Crystal & Space group & System & expt. & Theory & Remark & Result \\
\hline
TiTa4 & R-3m & - & - & r2SCAN meta-GGA & - & lowest optical-branch frequency at the BZ center (negative for an imaginary mode) 86.30 cm^-1 \\
TiHfSe$_2$Te$_2$ & Pm & biaxially strained by +1% in the (100) plane & - & HSE06+D3(BJ) & - & volume 25 A^3/atom \\
Ga$_2$CuAsSeS & C222$_1$ & - & - & PET-MAD-S 1.6 (machine-learned potential) & - & Hill shear modulus 34.12 GPa; Hill-averaged Young's modulus 87.49 GPa; maximum zone-centre phonon frequency ω$_{max}$ of the modelled cell 316.0 cm^-1; energy of mixing ΔE$_{mix}$ (reference states: CuGa$_2$AsSe$_2$ and CuGa$_2$AsS$_2$, both in space group I-4m2) -0.587 meV/atom; ν (Hill average) 0.282; longitudinal wave velocity of the polycrystalline aggregate 4.697 km/s \\
Nb3MoRu2 & Cmmm & - & - & HISS & without LO-TO splitting & maximum zone-center phonon frequency (no LO-TO splitting) 272 cm^-1 \\
Cd$_4$ZnSe$_5$ & R3m & - & - & PET-MAD-S 1.6 (machine-learned potential) & - & lowest optical-branch frequency at the BZ center (negative for an imaginary mode) 25.01 cm^-1; mean κ$_{lat}$ (T = 300 K) 4.809 W/m-K; κ$_L$ perpendicular to c at room temperature 4.808 W/m-K; lattice thermal conductivity (κ$_{xx}$ + κ$_{yy}$ + κ$_{zz}$)/3 at room temperature with one isotope per element 4.902 W/m-K \\
V8Au & I4/mmm & +1% biaxial strain in the (001) plane & - & PET-OMat-S (machine-learned potential) & without LO-TO splitting & maximum zone-center phonon frequency (no LO-TO splitting) 313 cm^-1 \\
MgNaRbSe$_2$ & I-4m2 & constrained to the RbNaCdSe$_2$ lattice & - & RS-DDH & - & theoretical E$_g$ (direct) 3.639 eV \\
LaZnSi & P-6m2 & - & - & PET-OMAD-S (machine-learned potential) & without LO-TO splitting & maximum zone-center phonon frequency (no LO-TO splitting) 320 cm^-1 \\
Ag2In & C2/c & - & - & PET-OMat-S (machine-learned potential) & - & ΔH$_f$ 0.0 eV/atom \\
TiCo4Ag3 & I4/mmm & - & - & EAM (force field) & - & c$_{44}$ 80.42 GPa; ν (Hill average) 0.351; longitudinal wave velocity of the polycrystalline aggregate 4.969 km/s; transverse wave speed c$_T$ in a polycrystalline solid 2.383 km/s; θ$_D$^el 328.2 K \\
Y2HfTi3Ir4 & C222 & +1.6% uniaxial strain along [100], other dimensions held & - & r2SCAN+SOC & - & theoretical band-gap energy 0.0 eV \\
Ti$_2$Ru & I4/mmm & - & - & PET-OMAD-S (machine-learned potential) & - & bulk modulus B$_0$ 157 GPa \\
WNb$_2$ & I4/mmm & - & - & r2SCAN meta-GGA & - & e-ph resistivity at room temperature (I ∥ ab) 10.84 μΩ-cm; phonon-limited electrical resistivity ρ$_c$ at room temperature 15.40 μΩ-cm; e-ph coupling constant 0.860; mean free path l$_e$ of conduction electrons at room temperature 5.952 nm \\
B1 ZnO & - & uniaxial [001] strain of +0.5% & unstrained ZnO (P63mc): volume 11.90 Å³/atom (293 K, diffraction) & AM05 & - & volume 10 A^3/atom \\
Co$_8$Pd & I4/mmm & - & - & HSEsol & doubtful: the cells may be in different spin or electronic states, so their differences needn't come from the stated change & average DOS within approximately ±0.2 eV of the Fermi level 0.423 states/eV per atom; spin polarization near the Fermi level -51.95 %; maximum local spin moment 2.060 μ_B \\
Cu2CdSiS2Te2 & C2 & -2% uniaxial strain along [001] & - & r2SCAN meta-GGA & - & lowest optical-branch frequency at the BZ center (negative for an imaginary mode) 52.56 cm^-1 \\
RhIrCa$_2$N$_2$ & Pmmm & - & - & rMS-RPBEl & - & volume 17 A^3/atom \\
GaAu & Pnma & - & - & TPSS & - & average DOS within approximately ±0.2 eV of the Fermi level 0.235 states/eV per atom \\
Nb3ZrTi2N6 & P4/mmm & - & - & PET-OMat-S (machine-learned potential) & - & volume 11 A^3/atom \\
C11b AlCr$_2$ & - & uniaxial [100] strain of +2% & - & DFT-LDA & - & volume 12 A^3/atom \\
Na2MnSnSTe3 & Cm, #8 & - & - & r2SCAN meta-GGA & - & volume 32 A^3/atom \\
IrGe & P2$_1$3 & - & IrGe (Pnma): volume 15.37 Å³/atom (diffraction) & HISS & - & volume 14 A^3/atom \\
SnAg$_2$GeBr$_6$ & R3 & - & - & r2SCAN meta-GGA & - & volume 32 A^3/atom \\
Sb$_4$Se$_3$ & R-3m & - & - & DFT-LDA & - & ΔH$_f$ -0.2 eV/atom \\
Mg2CdZn3O6 & P3m1 & +1.6% biaxial strain in the (10-10) plane & - & MACE-MPA-0 (machine-learned potential) & - & strain energy E$_s$ 4.248 meV/atom; mean in-plane normal stress in the tension-positive convention 3.914 GPa \\
Na$_3$BrI$_2$ & I4/mmm & - & - & HSE06 hybrid DFT & - & theoretical band-gap energy 4.7 eV \\
CdCuAgGeSe$_3$S & P1 & - & - & HSE06 hybrid DFT & - & volume 24 A^3/atom \\
PtRh$_2$V & P4/mmm & - & - & GGA-PBEsol & - & volume 14 A^3/atom \\
Hf$_2$ZrSSe$_5$ & P3m1 & pressurized to 1.5 GPa & - & r2SCAN+rVV10 & - & volume change -4.110 % \\
Mn$_3$VNb$_2$ & P4/mmm & biaxially strained by +3% in the (110) plane & - & SOGGA & - & volume 13 A^3/atom \\
MoCl$_6$ & P-31m & pressurized to 0.5 GPa & - & LDA (VWN) & - & theoretical band-gap energy 0.9 eV \\
GaAl$_3$Cu$_4$Ge$_4$ & I4mm & - & - & PET-OMat-S (machine-learned potential) & - & c$_{11}$ 74.96 GPa; c$_{12}$ 78.89 GPa; c$_{13}$ 68.15 GPa; c$_{33}$ 148.4 GPa; c$_{44}$ 6.74 GPa \\